According to DFT-PBEsol, neutral interstitial oxygen (O_i) in rock-salt SnP (32-atom cell) has a DOS within ~0.4 eV of EF of 0.339 states/eV per atom.
According to revPBE, the (001) HfNi4As2 surface [P4_2/mnm, #136] (3.8 Å film) (remark: doubtful: it includes the strain energy of another functional's geometry) has a γ_surf of 1.3 J m-2.
At the DFT-PBEsol level, the (010) CaMgC2N4 surface [C2/m, #12] (6.9 Å film) shows an electron affinity of 1.7 eV.
According to DFT-r2SCAN, tin at the titanium position (SnTi) (site 2 of 2) in ZrTi4N5 [C2/m, #12] (1 in 12) has a DOS within ~0.4 eV of EF of 0.387 states/eV per atom.
At the PBE0@PBE level, a 2D form of In3Se2S [Cm, #8] (1 layer) (remark: doubtful) shows an ionisation energy of 7.0 eV.
At the MACE-MPA-0 (machine-learned potential) level, Na3LiSb2Nb2O12 [R3, #146] shows an elastic tensor component C44 of 71.68 GPa and a Γ-point frequency of the computational cell's topmost phonon branch of 830.3 cm-1.
According to DFT-PBEsol, a neutral vacant barium site (VBa) (next to 4 Al, 8 Ba and 3 Sb) in Ba2AlSb [Amm2, #38] (32-atom cell) (remark: doubtful: the average over energy may be far from the value at the Fermi level itself, and can even change the other way) has a DOS within ~0.4 eV of EF of 0.644 states/eV per atom.
According to DFT-PBE, the (101) Zr4AuP surface [P4/mcc, #124] (8.3 Å film) (remark: doubtful: it includes the strain energy of another functional's geometry) has a γ_surf of 1.7 J m-2.
At the DFT-r2SCAN level, yttrium at the hafnium position (YHf) in HfNF [F-43m, #216] (1 in 16) shows a calculated widest band gap in the vicinity of the Fermi level of 4.190 eV and a calculated electronic gap between occupied and empty levels of 0.000 eV.
According to DFT-PBE, selenium at the chlorine position (SeCl) in Na2HCl [C2/m, #12] (under +0.5% of biaxial strain in the (10-10) plane ({211} on the underlying cubic axes), 1 in 9) has an energy of substitution of 3.3 eV.
At the SevenNet-0 (machine-learned potential) level, boron at the nitrogen position (BN) (next to 4 Hf and 2 Ti) in HfTi2N3 [I4/mmm, #139] (1 in 15) shows an energy of substitution of 2.9 eV.
At the DFT (LDA) level, the (010) InAlN2 surface [Pmn2_1, #31] (17.7 Å film) (remark: doubtful: it includes the strain energy of another functional's geometry) shows a γ_surf of 3.7 J m-2.
According to PET-OMAD-S (machine-learned potential), TiMoC [P3m1, #156] (remark: doubtful: the cell is unstable against strain in DFT) has an elastic tensor component C44 of 45.28 GPa.
According to vdW-DF-cx, the (100) Ru2GeSi surface [P2_1, #4] (9.5 Å film) (remark: doubtful: it includes the strain energy of another functional's geometry) has a γ_surf of 2.2 J m-2.
According to WC, the (110) fcc Cu surface (7.5 Å film) has a workfunction of 4.5 eV. In the lab, it shows a work function of 4.48 eV (single crystal, (110) face, photoelectric yield).
According to DFT-PBEsol, the (010) PdNiSi2 surface [Pmn2_1, #31] (16.1 Å film) has an average nearest-neighbor distance ⟨dNN⟩ of 2.330 Å, a geometric slab thickness excluding atomic radii of 14.93 Å and a closest atom–atom distance of 2.252 Å.